At the LDA level, Sc2B (P-3m1) shows a volume of 19.7 Å³ per atom.
At the r²SCAN level, B5N3PAs (Imm2) (+4.5% isotropic strain within the (100) plane) shows a lowest optical phonon at the zone centre (negative if imaginary) of 123.6 cm⁻¹.
At the optB86b-vdW level, Ru2RhNi (P2/m) shows a theoretical band gap of 0.00 eV.
At the GGA-PBEsol level, reidite (ZrSiO4) (I41/a) (at 10 GPa) shows a volume of 9.4 Å³ per atom. In the lab, ZrSiO4 (I41/a) at ambient pressure shows a volume of 10.09 Å³/atom (diffraction).
At the LDA level, ZnN6 (C2) (-2.4% isotropic strain within the (001) plane) shows a theoretical smallest direct gap of 3.358 eV.
According to Stillinger-Weber (force field), Cd4Zn2Se3STe2 (C2) has a volume of 27.4 Å³ per atom.
According to HSE, BaCaZn2Sn2 (P-3m1) has a formation energy of -0.57 eV per atom.
According to r²SCAN, Li3ClI2 (Imm2) has a longest distance from Li to its first shell of neighbours of 2.464 Å.
According to rVV10, SrHgO2 (P63/mmc) (in the unit cell of CaHgO2) has a theoretical smallest direct gap of 2.356 eV.
According to HSE, NiTa2O6 (C2/m) has a formation energy of -2.55 eV per atom.
At the r2SCAN+SOC level, Ti3InB4 (Pmmm) shows a volume of 11.0 Å³ per atom.
At the PBEsol+DMFT level, WMo2S5Te (P3m1) (-0.5% biaxial strain in the (0001) plane) shows a largest lasting moment of a d shell in the paramagnet of 0.000 μB and a largest instantaneous moment of a d shell of 1.749 μB.